HSE gives NaYO$_{2}$ (C2/c) a calculated bandgap of 5.96 eV.
HSE predicts that LiMgAlF6 (P321) has a calculated bandgap of 10.47 eV.
HSE predicts that KSmO$_{2}$ (R-3m) (remark: 4f levels left out) has a calculated bandgap of 5.28 eV.
GW (G0W0@HSE06) gives ZnAlSbTe (P3m1) a calculated bandgap of 1.83 eV.
HSE gives cubic BaSnO$_{3}$ a calculated bandgap of 2.51 eV. Experiment gives it a band gap of 3.1 eV (perovskite).
HSE gives Na$_{2}$MgCl$_{4}$ (Pbam) a calculated bandgap of 6.51 eV.
r²SCAN predicts that Ba$_{5}$B$_{4}$TeO$_{14}$ (P4/mnc) has a calculated bandgap of 3.53 eV.
HSE gives Ba2LaRuO6 (C2/m, monoclinic) a calculated bandgap of 2.42 eV.
HSE gives CdZrF$_{6}$ (Fm-3m) a calculated bandgap of 8.20 eV.
HSE gives PdZrF$_{6}$ (Fm-3m) a calculated bandgap of 4.53 eV.
HSE predicts that wurtzite CdTe (P63mc) has a calculated bandgap of 1.61 eV. Measurements on CdTe (P63mc) find a band gap of 1.47 eV (film, UV-Vis absorption).
HSE gives Cs$_{2}$SiO$_{2}$(OH)$_{2}$ (C2/c) a calculated bandgap of 5.51 eV.
r²SCAN predicts that La$_{2}$CuSn$_{6}$ (Amm2) has a calculated bandgap of 0.00 eV.
HSE predicts that CdBeGe$_{2}$N$_{4}$ (I-4) has a calculated bandgap of 2.99 eV.
HSE predicts that Ti$_{2}$O(PO$_{4}$)$_{2}$·2H$_{2}$O (P-1) has a calculated bandgap of 4.57 eV.
HSE gives Ho$_{3}$ScO$_{6}$ (R-3) (remark: 4f levels left out) a calculated bandgap of 6.09 eV.
HSE predicts that orthorhombic perovskite LaYO$_{3}$ has a calculated bandgap of 6.34 eV.
HSE predicts that CdZn$_{4}$Se$_{4}$S (Imm2) has a calculated bandgap of 2.30 eV.
HSE gives SiC$_{4}$H$_{8}$Br$_{4}$ (P2$_{1}$/m) a calculated bandgap of 5.48 eV.
r²SCAN gives HfNiH$_{3}$ (Cmcm) a calculated bandgap of 0.00 eV.
HSE predicts that NaSrAsO$_{4}$ (P6$_{1}$) has a calculated bandgap of 5.55 eV.
r²SCAN gives Li$_{2}$MgHfO$_{4}$ (I-4m2) a calculated bandgap of 4.19 eV.
HSE gives BaTa$_{2}$O$_{6}$ (Pbam) a calculated bandgap of 4.47 eV. In experiments on BaTa2O6 (orthorhombic), the band gap is 4.1 eV.
HSE predicts that Sr3(BO3)2 (R-3c) has a calculated bandgap of 6.29 eV.
HSE predicts that chalcopyrite BeSnAs$_{2}$ (I-42d) has a calculated bandgap of 1.32 eV.
HSE gives Ba4Sr2Y3Sb3O18 (P1) a calculated bandgap of 5.69 eV.
HSE predicts that TlGaSe2 (I4/mcm) has a calculated bandgap of 0.93 eV. Experimentally, TlGaSe2 (monoclinic, C2/c) has a band gap of 1.95 eV (indirect).
r²SCAN gives Ba$_{2}$S$_{3}$ (I4$_{1}$md) a calculated bandgap of 1.87 eV.
HSE predicts that Zr2N2S (P-3m1) has a calculated bandgap of 1.42 eV. In the lab, Zr2N2S (P63/mmc) shows an optical gap of 2.9 eV (film, nanostructure, 99 nm, ellipsometry).
r2SCAN+rVV10 predicts that monoclinic ZnAs$_{2}$ has a calculated bandgap of 0.50 eV. Experiment gives it a band gap of 0.9 eV (298 K).
HSE06 with spin-orbit coupling predicts that Te2Se (P63mc) has a calculated bandgap of 0.00 eV.
HSE gives KBaP$_{3}$O$_{9}$ (P-1) a calculated bandgap of 7.46 eV.